Calculated properties

formula  space group  system  experiment  functional  remark  result
Ca₂SCl₂  R3̄m, #166  -  -  rVV10  -  G_VRH 14.94 GPa; Hill Young's modulus E_H 37.90 GPa; C11 70.09 GPa; C12 18.93 GPa; C13 13.97 GPa; C33 31.26 GPa
Hf₃Rh₄In  R3̄m, #166  -  -  r2SCAN meta-GGA  -  a-axis lattice constant 4.576 Å; c-axis length 22.65 Å
MgZrPdZn  F4̄3m, #216  -  -  PET-OMat-S (machine-learned potential)  -  frequency of the lowest Γ-point optical mode (negative values denote imaginary frequencies) 100.9 1/cm
ordered In₀.₆Ga₀.₄P  C2, #5  neutral indium vacancy (site 2 of 2), supercell of 30 atoms  -  r2SCAN+D3(BJ)-ATM  doubtful: the moment doesn't fit the electron count, so bands are partly filled on this k-mesh  total spin magnetic moment of the cell 2.779 Bohr magnetons; largest local spin magnetic moment μ_spin 0.410 Bohr magnetons
YRu₂Zn₂C  P4/mmm, #123  substitutional phosphorus on the carbon site, 1 in every 4 substituted  -  r2SCAN meta-GGA  -  a-axis lattice constant 4.149 Å; c-axis length 5.431 Å; average distance from the impurity site to the 4 nearest atoms 2.227 Å; relative change in volume per atom 4.174 %
CrGaSe₃  P2₁/m, #11  -  -  r2SCAN+rVV10  -  magnetic moment 0.60 Bohr magnetons per atom
Cu  Fm3̄m, #225  -  a = 3.615 Å (face-centered cubic, 300 K)  r2SCAN meta-GGA  -  a-axis lattice constant 3.580 Å
(010)-oriented TiNb₂Mo₃ surface  Amm2, #38  11.4 Å thin film  -  DFT (PBEsol)  -  vacuum work function 4.62 eV
(100)-oriented Ag₂CuSnSe₄ surface  I4̄2m, #121  11.4 Å thin film  -  DFT-LDA  -  vacuum work function 5.07 eV
Pb₂Cd₂SSe₃  P1, #1  -  -  HSE06 hybrid DFT  -  a-axis lattice constant 4.221 Å; length of lattice vector b 7.318 Å; c-axis length 7.987 Å
(010)-oriented Sc₆Zn₅Si surface  Cmmm, #65  7.0 Å thin film  -  HSE06 hybrid DFT  doubtful: it includes the strain energy of another functional's geometry  E_surf 1.45 J/m^2
MgPt5As  P4/mmm  Ag substituting for Mg, 1 in 4  -  r2SCAN meta-GGA  -  substitution energy E_sub 3.07 eV
YMn₂Si  R3m, #160  neutral manganese vacancy (site 1 of 2), supercell of 32 atoms  -  DFT (PBEsol)  -  density of states within about 0.4 eV of the Fermi energy 0.847 states/eV per atom
Sr3Ga3Si2SbO14  P321  Pb substituting for Ga, 1 in 6  -  r2SCAN meta-GGA  -  total spin magnetic moment of the cell 1 Bohr magnetons; largest local spin magnetic moment μ_spin 0.192 Bohr magnetons
TiCo₄Pt  F4̄3m, #216  neutral platinum vacancy, 24-atom host supercell, chemical potentials taken from the elemental phases  -  SevenNet-0 (machine-learned potential)  -  energy of formation 2.92 eV
MgCdZn₃Te₅  -  (010) film, ~9 Å thick, indexed on the ordered crystal's axes, outermost Te replaced by O  -  optPBE-vdW  -  EA 4.37 eV
TaTe₄  C2/c, #15  -  -  rev-vdW-DF2  -  theoretical energy gap between occupied and unoccupied states 0.000 eV
(001)-oriented InTeS surface  P2₁/c, #14  13.2 Å thin film  -  HSE06 hybrid DFT  -  EA 4.76 eV
Na₂ZrGe₂O₇  P1̄, #2  -  -  HSE12  -  theoretical max. energy gap near E_F 6.226 eV; theoretical energy gap between occupied and unoccupied states 6.226 eV
(110)-oriented MgHN surface  Ama2, #40  3.5 Å thin film  -  HSE06 hybrid DFT  -  theoretical smallest direct gap 3.107 eV
Mg₂MnSe₃  Imm2, #44  -  -  optPBE-vdW  not the ground state  largest local spin magnetic moment μ_spin 4.292 Bohr magnetons
Ca2Pd  P-62m  (10-10) surface, 20.5 Å film  -  HSE06 hybrid DFT  doubtful: this k-mesh is coarse for a metal  vacuum work function 2.57 eV
Ba6PtS5  C2/m  (010) surface, 13.4 Å film  -  r2SCAN meta-GGA  -  E_surf 0.73 J/m^2
NbCuIn₂  P4/mmm, #123  substitutional molybdenum on the niobium site, 1 in every 8 substituted  -  DFT (PBEsol)  -  density of states within about 0.4 eV of the Fermi energy 0.411 states/eV per atom
(112̄0)-oriented PdAuIn surface  R3̄m, #166  6.6 Å thin film  -  r2SCAN meta-GGA  -  mean nearest-neighbor separation 2.706 Å; film thickness (nucleus to nucleus) 4.795 Å; minimum distance between any two atoms 2.640 Å
(010)-oriented Ag₂CdSiS₃Se surface  Cm, #8  3.9 Å thin film  -  WC  -  VBM depth below vacuum 5.48 eV
BaCaCu2Si2  P-3m1  neutral Ca interstitial, 24-atom cell  -  DFT (PBEsol)  -  displacement d_max of the most displaced host atom 1.832 Å
RbLiPdF₆  P312, #149  neutral hydrogen interstitial defect, supercell of 27 atoms  -  HSE12s  -  theoretical max. energy gap near E_F 3.642 eV; theoretical energy gap between occupied and unoccupied states 3.642 eV; total spin magnetic moment of the cell 1 Bohr magnetons; largest local spin magnetic moment μ_spin 0.676 Bohr magnetons
Cd₅Zn₂S₆Se  R3m, #160  -  -  r2SCAN meta-GGA  -  a-axis lattice constant 4.078 Å; c-axis length 70.41 Å
HgZn₃S₃Se  Cm, #8  -  -  Stillinger-Weber (force field)  -  V/N 21.7 Å³ per atom
LaAu₄Ag₂  I4/mmm, #139  -  -  DFT-LDA  -  density of states within about 0.4 eV of the Fermi energy 0.478 states/eV per atom
Ca₂Rh₃Ni  R3̄m, #166  neutral hydrogen interstitial defect, supercell of 24 atoms  -  r2SCAN+rVV10+SOC  -  density of states within about 0.4 eV of the Fermi energy 0.787 states/eV per atom